ReRh2 [Cmcm], biaxially strained by +2% in the (010) plane
functional: LDA
volume: 13.9 Å³/atom

W2O2I3Br5 [P1]
functional: r²SCAN
remark: doubtful: it includes the strain energy of another functional's geometry
energy of formation: -1.00 eV/atom

ZrNiZnAl [P-3m1]
functional: PET-OMat-S (machine-learned potential)
shear modulus (Hill average): 59.07 GPa
Young's modulus (Hill average): 151.7 GPa
elastic constant C11: 202.5 GPa
elastic constant C12: 84.00 GPa
elastic constant C13: 73.96 GPa
elastic constant C33: 186.1 GPa

Rb3LaCl6 [R-3]
functional: LDA
energy of formation: -2.31 eV/atom

Zn5Tl2S8 [I-4m2], lattice fixed to that of Zn5In2S8
functional: HISS
calculated band gap: 2.18 eV

RbLi2BiBr6 [R-3]
functional: AM05
volume: 34.1 Å³/atom

CdInSbSe [R3m]
functional: PBEsol
bulk modulus: 46 GPa

zinc-blende CdTe [F-43m], under 2 GPa
functional: DD-r2SCANH
calculated band gap: 1.84 eV
experiment: CdTe (F-43m) at ambient pressure: band gap = 1.5 eV (bulk)

Na2H2Cl3F [Pm]
functional: r²SCAN
static permittivity: 8.8

BeZnTe2 [Pmc21]
functional: r²SCAN
mean electron mass: 0.32 m_e

Hf3Zr2S6Se4 [P3m1], at 2 GPa
functional: HSE06+D3(BJ)
remark: without LO-TO splitting
top optical phonon: 371 cm-1

GaSH [P-6m2]
functional: r²SCAN
density of states within about 0.2 eV of the Fermi level: 0.279 states/eV per atom
mean Fermi velocity: 7.028 10⁵ m/s

monoclinic Y2O3 [C2/m], +2.25% uniaxial strain along [100], other dimensions held
functional: HSE06
remark: without LO-TO splitting
top optical phonon: 603 cm-1
experiment: unstrained Y2O3 (Ia-3): highest zone-centre phonon = 592 cm⁻¹ (powder, Raman)

CdIn2GeO6 [R-3]
functional: B1WC
calculated band gap: 2.23 eV

ZnHg3S4 [R3m]
functional: Stillinger-Weber (force field)
volume: 23.7 Å³/atom

Rb2ZrClBr5 [I4mm]
functional: r2SCAN+rVV10+SOC
volume: 32.3 Å³/atom